DFT results

With M11, we obtain for InAlPAs (P3m1) (-1.5% uniaxial strain along [1-100]) a theoretical energy band gap of 5.49 eV.

With GLLB-SC, we obtain for Mg$_2$Se$_5$TeZn$_4$ (Cm, No. 8) (biaxial ε$_∥$ = +2%, (100) plane) a theoretical energy band gap of 1.94 eV.

With HSE06, we obtain for Sn4SeS3 (Pm) (-3.6% biaxial strain in the (010) plane, other dimensions held) a theoretical energy band gap of 0.56 eV. Experiment gives SnS0.75Se0.25 (alloy, orthorhombic, Pnma) a smallest direct gap of 1.2 eV (film, UV-Vis transmission).

Calculations on PdGeS2Se (C2/m) with MN12-SX yield a theoretical energy band gap of 1.97 eV.

Calculations on LiH2I (P21/m) (+1.5% biaxial strain in the (001) plane) with LDA yield a theoretical energy band gap of 4.56 eV.

Calculations on Cs$_3$FH$_2$ (Cmmm, No. 65) with rSCAN yield a theoretical energy band gap of 2.74 eV.

With PBEsol, we obtain for AlMn (Pm$\bar{3}$m, No. 221) (biaxial ε$_∥$ = +0.5%, (110) plane) a theoretical energy band gap of 0.00 eV.

Calculations on Cs$_2$SiZn (Cmcm, No. 63) (biaxial ε$_∥$ = -1%, (001) plane) with HSE06 yield a theoretical energy band gap of 1.00 eV.

Calculations on NpSn$_3$ (P4/mmm, No. 123) (biaxial ε$_∥$ = +1%, (100) plane) with HISS yield a theoretical energy band gap of 0.00 eV. Measurements on unstrained NpSn3 (Pm-3m) find a band gap of 0 eV (a metal, no gap).

Calculations on CsLiSe (Cmcm, No. 63) with HSE06 yield a theoretical energy band gap of 2.79 eV.

With r2SCAN, we obtain for PtRu (Pmma, No. 51) (keeping the FePt lattice) a theoretical energy band gap of 0.00 eV.

With BLYP, we obtain for CSi$_3$Sn$_6$ (I$\bar{4}$m2, No. 119) a theoretical energy band gap of 0.00 eV.